Calculated properties

Compound; Symmetry; System; observed; Method; Remark; Result
cubic perovskite KNiF3; Pm-3m; -2.4% uniaxial strain along [110]; -; mBJ; doubtful; electron band mass 3.11 m_0
cubic BaTiO3; Pm-3m; -0.8% biaxial strain in the (001) plane; unstrained BaTiO3 (Pm-3m): band gap = 3.41 eV (thermal gap from high-temperature equilibrium conductivity (above 600 C), conductivity minimum vs PO2); GGA-PBE; -; calculated E_gap 1.84 eV
cubic BaZrO3; Pm-3m; +2% biaxial strain in the (110) plane, other dimensions held; unstrained BaZrO3 (perovskite, Pm-3m): band gap = 5.0 eV (powder, optical spectroscopy); GW (G0W0@LDA); -; calculated E_gap 4.63 eV
Ba2CoNiTe4; P4mm; -; -; SevenNet-l3i5 (machine-learned potential); -; "C44 7.75 GPa; Voigt-Reuss-Hill Poisson ratio ν_VRH 0.341; speed of sound (longitudinal, polycrystalline) 2.885 km/s; vt (polycrystal) 1.417 km/s; Debye temperature derived from elastic moduli 153.4 K"
Sr2HfTiO6; P4/mmm; -2.4% biaxial strain in the (001) plane; -; GGA-PBEsol; doubtful; strain energy Es 20.95 meV/atom
CdMnTe2; R3m; -; -; SevenNet-l3i5 (machine-learned potential); not the ground state; "C44 10.45 GPa; Voigt-Reuss-Hill Poisson ratio ν_VRH 0.366; speed of sound (longitudinal, polycrystalline) 3.207 km/s; vt (polycrystal) 1.474 km/s; Debye temperature derived from elastic moduli 152.4 K"
Ga4Al2P5As; Pmm2; -1.5% uniaxial strain along [010], other dimensions held; -; r²SCAN; -; calculated E_gap 1.62 eV
NdMn2Si2; I4/mmm; +0.75% uniaxial strain along [110]; -; MACE-MPA-0 (machine-learned potential); -; "strain energy Es 0.478 meV/atom; tension-positive uniaxial stress 1.211 GPa"